According to r²SCAN+rVV10, CsV7Cr2Sn7Sb4 in Cmmm has a formation energy of -0.2 eV per atom.
According to r²SCAN+rVV10, Cs2Pt(TeO3)Cl2 in P-1 has a formation energy of -1.4 eV per atom.
At the r2SCAN meta-GGA level, VAl in P4/mmm shows a formation energy of -0.3 eV per atom.
According to r²SCAN+U+rVV10, LiCuO2 in C2/m has a formation energy of -1.2 eV per atom.
At the r²SCAN+rVV10 level, MgSe in Pa-3 shows a formation energy of -1.3 eV per atom. As measured, MgSe (phase not stated) has a formation enthalpy of -65.2 kcal/mol (298 K).
According to r2SCAN meta-GGA, 9R-BaRuO3 in R-3m has a formation energy of -2.0 eV per atom.
According to r2SCAN meta-GGA, TaCoNi2 in Amm2 has a formation energy of -0.3 eV per atom.
At the r2SCAN meta-GGA level, VRu3 in C2/m shows a formation energy of 0.0 eV per atom.
According to GGA-PBEsol, Nb7VO20 in Immm has a formation energy of -2.7 eV per atom.
According to r²SCAN+rVV10, VGa2Al in I-4m2 has a formation energy of -0.3 eV per atom.
According to GGA-PBEsol, Na4Ni7O16 in P-1 has a formation energy of -1.0 eV per atom.
At the r²SCAN+D4 level, MoTe2 in R32 shows a formation energy of -0.3 eV per atom. When MoTe2 (P21/m) is measured, the formation enthalpy is -84 kJ/mol (powder, 298.15 K, quoted from O'Hare and Hope).
According to r²SCAN+U, Ti19V4O48 in Cm has a formation energy of -3.1 eV per atom.
At the r²SCAN+rVV10 level, TlVCl3 in P63/mmc shows a formation energy of -1.6 eV per atom.
At the r2SCAN meta-GGA level, Cu4Si in I4/m shows a formation energy of -0.1 eV per atom.
At the r2SCAN meta-GGA level, CoNi3GaGe3 in Pmn21 shows a formation energy of -0.2 eV per atom.
According to r²SCAN+rVV10, Er5Rh2Te2 in Cmce has a formation energy of -1.1 eV per atom.
According to HSE06 hybrid DFT, Ga3AlSbAs3 in R3m has a formation energy of -0.4 eV per atom.
At the r2SCAN meta-GGA level, SrLaCuGaO5 in Cm shows a formation energy of -2.5 eV per atom.
At the r²SCAN+rVV10 level, CuGe10MoTe8Se4 in P3m1 shows a formation energy of -0.1 eV per atom.
According to r2SCAN meta-GGA, CuAlGe2P4 in I-4 has a formation energy of -0.3 eV per atom.
According to r2SCAN meta-GGA, Ag3VTe4 in P-43m has a formation energy of -0.2 eV per atom.
At the r2SCAN meta-GGA level, MoO3 in Ama2 shows a formation energy of -2.0 eV per atom. When MoO3 (orthorhombic, Pnma) is measured, the formation enthalpy is -745.17 kJ/mol (298.15 K, combustion calorimetry).
According to r²SCAN+rVV10, SbAs3S4F6 in Pbcm has a formation energy of -1.4 eV per atom.